First-principles data

Formula	Space group	Case	Theory	Remark	Result	experimental value
orthorhombic CCl2F2	No. 43	under 6 GPa pressure	r²SCAN+D3(BJ)	-	first-shell F bond distance (max.) 1.334 Å; ΔV/V0 -23.73 %	-
monoclinic In2SiBi2	No. 12	-	DFT-PBEsol	-	average Si-site bond length (9 nearest neighbors) 3.108 Å	-
rhombohedral indium gallium aluminum nitride InGa3AlN5	No. 160	-1.6% (0001) biaxial strain	DFT-PBEsol	without LO-TO splitting	ω_max(Γ) 777 cm⁻¹	-
LaBiScAlO6	R3	-	HSE03	-	average electron effective mass 0.45 m₀	-
rhombohedral Ti2SiO	No. 160	-	hybrid DFT (HSE06)	-	lowest zone-centre optic mode frequency (negative when imaginary) 153.3 cm⁻¹	-
In2Sn2IBr5	Cm	-	hybrid DFT (HSE06)	-	mean shortest distance from I to any other atom 3.176 Å; mean shortest distance from Br to any other atom 2.901 Å	-
chalcopyrite CuInTe2	-	-1.5% biaxial (110) strain at constant perpendicular cell length	hybrid DFT (HSE06)	-	theoretical electronic band gap 1.09 eV	unstrained CuInTe2 (I-42d): band gap 0.96 eV
orthorhombic titanium molybdenum telluride TiMoTe4	No. 59	-	r²SCAN+rVV10	-	average volume per atom 26.4 Å³/atom	-
RhGe2	I4/mcm	-	DFT-PBEsol	-	N(E) within ~0.2 eV of EF 0.409 states/eV per atom; Voigt–Reuss–Hill shear modulus 61.84 GPa; E_Hill 164.0 GPa; elastic constant C11 279.6 GPa; elastic constant C12 99.10 GPa; elastic constant C13 93.01 GPa	-
hexagonal hafnium silicide Hf3Si5	No. 189	-	MS0	-	average volume per atom 16.1 Å³/atom	-
trigonal MgCO3	No. 150	+1% [0001] uniaxial strain	DFT (r2SCAN)	-	total energy per atom referenced to zero strain 0.359 meV per atom; tension-positive uniaxial stress 1.550 GPa	-
tetragonal Pd3Au intermetallic	No. 139	-1.5% (100) biaxial strain	hybrid DFT (HSE06)	-	average volume per atom 15.6 Å³/atom	-
TaPdZn2	P4/mmm	-	DFT-PBEsol	without LO-TO splitting	ω_max(Γ) 221 cm⁻¹	-
trigonal cesium zinc bismuth bromide CsZnBiBr6	No. 149	with the lattice vectors of CsCdBiBr6	DFT (r2SCAN)	-	average nearest-neighbour interatomic distance 2.805 Å; average Zn-site bond length (6 nearest neighbors) 2.659 Å	-
trigonal Ge3Si2C	No. 156	+2.4% biaxial (11-20) strain at constant perpendicular cell length	DFT (r2SCAN)	-	average nearest-neighbour interatomic distance 2.186 Å; distance from germanium to the closest atom in its first coordination shell 2.243 Å; first-shell Ge bond distance (max.) 2.492 Å	-
monoclinic barium lanthanum oxide Ba3LaO4	No. 12	-	SOGGA	-	N(E) within ~0.4 eV of EF 0.220 states/eV per atom	-